lanarkite-type dilead molybdate | DFT (PBEsol) | V/N: 17.2 Å^3/atom; vs measured: volume 17.19 Å³/atom (293 K, diffraction)